First-principles data

With r²SCAN, we obtain for intermetallic CrWPt6 (P-6m2) a bulk modulus of 268 GPa. With GW (G₀W₀@PBE), we obtain for wurtzite aluminum arsenide (P63mc) (-1% [0001] uniaxial strain) a calculated direct band gap of 2.366 eV. As measured, unstrained AlAs (zincblende, F-43m) has a smallest direct gap of 3.03 eV (300 K, excitonic gap, high impurity content, photoluminescence). Calculations on intermetallic MnCo4In3 (R-3m) ((0001) plane strained biaxially by +1.5%) with HSE yield a magnetic moment of 1.26 μ_B/atom. With r²SCAN+D3(BJ)-ATM, we obtain for C5H6N2O4 (P-1) (at a pressure of 6 GPa) (remark: doubtful) a me* of 2.32 m₀. Calculations on ordered Hg0.2Mg0.8O (I4/mmm) with GGA-PBEsol yield a formation energy of -2.18 eV atom⁻¹. Calculations on inverse trirutile O6V2W (+1.5% [100] uniaxial strain, lateral dimensions fixed) with r²SCAN yield a magnetic moment of 0.44 μ_B/atom. Calculations on SeO2 (Pmc21) (+0.75% biaxial strain in the (100) plane) with r²SCAN+D3(BJ) yield a calculated energy gap of 4.11 eV. Calculations on Mg2HgCdTe4 (P3m1) with SCAN yield a formation energy of -0.66 eV atom⁻¹. Calculations on BePb3S3Se (Pmmm) with HSE yield a calculated energy gap of 0.00 eV. Calculations on WZ gallium arsenide with r²SCAN yield a volume per atom of 22.8 Å^3/atom. Experiment gives GaAs (F-43m) a volume of 22.59 Å³/atom (diffraction). With PET-OMat-S (machine-learned potential), we obtain for CdGe3C2 (P3m1) (remark: without LO-TO splitting) a highest-frequency Γ mode without LO–TO splitting of 697 1/cm. With r²SCAN, we obtain for ZnSnAs2 (zinc tin arsenide) (Pmm2) a density of 5.490 g/cm³ and an average nearest-neighbour interatomic distance of 2.502 angstrom. Experiment gives ZnSnAs2 (I-42d) a density of 5.53 g/cm³ (298 K, pycnometry).